With PET-OMat-S+D3(BJ) (machine-learned potential), we obtain for tetragonal ordered Sn0.75Ge0.25O2 [P-4m2, tetragonal] (+2% biaxial strain parallel to (110)) an energy relative to the unstrained structure of 5.884 meV per atom and an average in-plane stress (σxx + σyy)/2 (tensile > 0) of 3.529 GPa.
With SevenNet-l3i5+D3(BJ) (machine-learned potential), we obtain for tetragonal ordered Ba0.25Ca0.75Te [P4/mmm, tetragonal] a bulk modulus B of 36 GPa.
Calculations on orthorhombic HfTi2N2 [Immm, orthorhombic] with HISS yield a lowest zone-center optical phonon frequency (negative if imaginary) of 156.4 cm-1.
Calculations on cubic Cs4I3F [Pm-3m, cubic] with DFT-r2SCAN yield a volume per atom of 54.3 Å3/atom.
With DFT-PBEsol, we obtain for tetragonal ordered Ta0.5Nb0.5W0.5Mo0.5 [P4mm, tetragonal] a volume per atom of 16.4 Å3/atom.
With DFT-PBEsol, we obtain for rhombohedral Ti2PtNiGe2 [R3m, rhombohedral] (+2% [0001] uniaxial strain) an energy relative to the unstrained structure of 4.413 meV per atom and a uniaxial tensile stress (negative in compression) of 4.403 GPa.
Calculations on tetragonal In2GaAsBi2 [I-4m2, tetragonal] with DFT-r2SCAN yield a calculated E_gap of 0.00 eV.
With DFT-HSE06, we obtain for cubic LiHfPtTl [F-43m, cubic] a volume per atom of 17.1 Å3/atom.
Calculations on hexagonal Ni3Sn [P6_3/mmc, hexagonal] (-2.4% [1-100] uniaxial strain) with DFT-r2SCAN yield a c of 4.230 angstrom, a mass density of 9.860 g/cm^3, an average distance from each atom to its closest neighbor of 2.506 angstrom, a shortest Sn–neighbor distance in the first coordination shell of 2.580 angstrom, a first-shell Sn bond distance (max.) of 2.648 angstrom and a strain averaged over the two transverse directions of 0.735 %. Experimentally, unstrained Ni3Sn (D0_19, P63/mmc) has a = 5.293, c = 4.244 Å.
Calculations on quaternary Heusler MnCoNiAl with PET-OMat-S (machine-learned potential) yield a heat of formation of -0.40 eV per atom.
With DFT-HSE06, we obtain for VFe4AlPb2 [R-3m] (remark: doubtful: it includes the strain energy of another functional's geometry) a heat of formation of 0.88 eV per atom.
With DFT-HSE06, we obtain for tetragonal Sr2ScAg3 [P4/mmm, tetragonal] a heat of formation of -0.18 eV per atom.
With DFT-PBEsol, we obtain for HgAs2 [P-3m1] a lowest zone-center optical phonon frequency (negative if imaginary) of 60.32 cm-1.
Calculations on orthorhombic Ag2CuIn [Pmmm, orthorhombic] with PET-OMat-S (machine-learned potential) (remark: doubtful; without LO-TO splitting) yield a maximum zone-center phonon frequency (no LO-TO splitting) of 159 cm-1.
With DFT-HSE06, we obtain for orthorhombic SrCa2Ga4 [Immm, orthorhombic] ((001) in-plane biaxial strain of +3.6%, no out-of-plane cell relaxation) (remark: doubtful: differences from other cells or methods may come from unequal k-meshes, smearings or other settings; without LO-TO splitting) a maximum zone-center phonon frequency (no LO-TO splitting) of 187 cm-1.
Calculations on GaAlS2Se [Cm] (-2.4% uniaxial strain along [010]) with DFT-r2SCAN yield a cell length a of 12.43 angstrom, a b of 3.658 angstrom, a c of 5.531 angstrom, a mass density of 3.506 g/cm^3, an average distance from each atom to its closest neighbor of 2.256 angstrom and a shortest S–neighbor distance in the first coordination shell of 2.180 angstrom.
With DFT (LDA), we obtain for rhombohedral Li2AgBiBr6 [R3, rhombohedral] (+2% biaxial strain parallel to (0001)) a volume per atom of 25.7 Å3/atom.
Calculations on hexagonal Sr2NiCuSb2 [P-6m2, hexagonal] (+2.4% biaxial strain parallel to (0001)) with DFT-r2SCAN (remark: without LO-TO splitting) yield a maximum zone-center phonon frequency (no LO-TO splitting) of 176 cm-1.
With DFT-r2SCAN, we obtain for Al2AsSb [Pmn21] a calculated E_gap of 1.16 eV.
Calculations on tetragonal KSe8 [I-4m2, tetragonal] with DFT-PBEsol (remark: without LO-TO splitting) yield a maximum zone-center phonon frequency (no LO-TO splitting) of 281 cm-1.
Calculations on TiGaB [P-6m2] with DFT (LDA) yield a volume per atom of 11.7 Å3/atom.
Calculations on rhombohedral ordered ScTe0.5S0.5 [R3m, rhombohedral] with DFT (LDA) yield a heat of formation of -1.75 eV per atom.
Calculations on cubic NbCoNiAl [F-43m, cubic] with DFT-r2SCAN yield a net spin moment of 0.41 μ_B/atom.
With DFT-r2SCAN, we obtain for zinc-blende SiGe [F-43m] (at 4.5 GPa) (remark: without LO-TO splitting) a maximum zone-center phonon frequency (no LO-TO splitting) of 436 cm-1. Experimentally, Si0.5Ge0.5 (diamond-type random alloy, Fd-3m) has a highest zone-centre phonon of 490 cm⁻¹ (film, 300 K, Raman scattering).
With DFT-r2SCAN, we obtain for rhombohedral In4PNSb2 [R3m, rhombohedral] a heat of formation of 0.03 eV per atom.
With DFT-r2SCAN, we obtain for LaNi2P2 [I4/mmm] (remark: doubtful: it relaxed to a cell whose proportions differ from the given one's by over 8%) a volume per atom of 16.0 Å3/atom. In experiments on it, the volume is 15.47 Å³/atom (diffraction).
With DFT-r2SCAN, we obtain for CdInBiSe [R3m] a heat of formation of -0.36 eV per atom.
With DFT-PBEsol, we obtain for ScNb2Mn3 [P4/mmm] a bulk modulus B of 175 GPa.
Calculations on Cs2Li2Cd2Se3S [C2] with PET-MAD-S 1.6 (machine-learned potential) (remark: without LO-TO splitting) yield a maximum zone-center phonon frequency (no LO-TO splitting) of 331 cm-1.
With DFT-r2SCAN, we obtain for trigonal ordered Cd0.5Zn0.5S0.5Se0.5 [P3m1, trigonal] ((0001) in-plane biaxial strain of -2.4%, no out-of-plane cell relaxation) a lowest zone-center optical phonon frequency (negative if imaginary) of 23.41 cm-1.
With DFT (LDA), we obtain for hexagonal Zr3PtNi2Zn3 [P-62m, hexagonal] a volume per atom of 15.3 Å3/atom.
With r2SCAN+rVV10, we obtain for ScIn2N3 [P-3m1] (-0.75% biaxial strain in the (0001) plane) an energy relative to the unstrained structure of 2.140 meV per atom and an average in-plane stress (σxx + σyy)/2 (tensile > 0) of -3.427 GPa.